Calculated properties

formula & symmetry & observed & functional & remark & calculated band gap [eV] \\
\hline
NbO2I & Ama2 & - & DD-r²SCANH with spin-orbit coupling & - & 1.88 \\
WNiB & Pnma & - & r2SCAN meta-GGA & - & 0.00 \\
TlAuGeTe3 & I422 & - & HSE06 hybrid DFT & - & 0.98 \\
SrAl2O4 & C2 & SrAl2O4 (P21): optical gap 6.5 eV (onset of fundamental absorption in VUV spectra) & HSE06 hybrid DFT & - & 5.97 \\
MgAuInS3 & R3m & - & DD-RSH-CAM with spin-orbit coupling & - & 3.23 \\
HfZrSb & Pnma & - & r2SCAN meta-GGA & - & 0.00 \\
La6MgCo2 & Immm & - & r2SCAN meta-GGA & - & 0.00 \\
MgB2C2 & Pbcn & - & HSE06 hybrid DFT & - & 1.71 \\
WTe7O24 & P-1 & - & HSE06 hybrid DFT & - & 3.18 \\
Sb3BO6 & P21 & - & HSE06 hybrid DFT & - & 4.39 \\
B2O3 & P2_12_12_1 & B2O3 (amorphous): optical gap 7.2 eV (UV absorption edge) & HSE06+D3 & - & 8.17 \\
RuBi2 & Pnnm & - & r2SCAN meta-GGA & - & 0.00 \\
Cu2MgIn2S5 & Cm & - & HSE06 hybrid DFT & - & 1.30 \\
ZnBeSiO4 & R3 & - & HSE06 hybrid DFT & - & 6.13 \\
ScNbN & P4/mmm & - & DFT (PBEsol) & - & 0.00 \\
BeGa2GeN4 & Pc & - & HSE06 hybrid DFT & - & 4.12 \\
Hf3Zr4GeO16 & P1 & - & HSE06 hybrid DFT & - & 5.44 \\
PrAuO2 & R-3m & - & HSE06 hybrid DFT & 4f levels left out & 3.66 \\
Ag5Mn4Ga5CrTe15 & Cm & - & HSE06 hybrid DFT & - & 0.92 \\
Rb2LiAlF6 & Fm-3m & - & r2SCAN meta-GGA & - & 8.67 \\
Lu4HfGe2O12 & Pmmn & - & HSE06 hybrid DFT & - & 5.94 \\
LaCo4Sn3Sb9 & P1 & - & HSE06 hybrid DFT & - & 0.14 \\
BaGeSi & I4_1md & - & r2SCAN meta-GGA & - & 0.00 \\
Si6As8Se3 & P31m & - & TASK & - & 1.28 \\